{"compound": "Ga2Al3O8", "space_group": "No. 12", "method": "r²SCAN", "atomic volume [A^3/atom]": 9.7}
{"compound": "CoSc8Al7F48", "space_group": "No. 148", "method": "PBE0", "atomic volume [A^3/atom]": 13.9}
{"compound": "HgZn2Te2Se", "space_group": "No. 36", "method": "r2SCAN+rVV10", "atomic volume [A^3/atom]": 28.2}
{"compound": "delta-NbN", "system": "spin polarisation off", "method": "r²SCAN", "atomic volume [A^3/atom]": 10.7, "experiment": "NbN (Fm-3m): volume 10.50 Å³/atom (diffraction)"}
{"compound": "BaSrInNbO6", "space_group": "F-43m", "method": "r²SCAN", "atomic volume [A^3/atom]": 14.0}
{"compound": "Ni8Co3Sn(PO4)8", "space_group": "P1", "method": "r2SCAN+U", "atomic volume [A^3/atom]": 11.3}
{"compound": "Ag2HgGeTe4", "space_group": "No. 82", "method": "r2SCAN+rVV10", "atomic volume [A^3/atom]": 31.7}
{"compound": "Cu3Ta22S36", "space_group": "Cm", "method": "r²SCAN", "atomic volume [A^3/atom]": 18.2}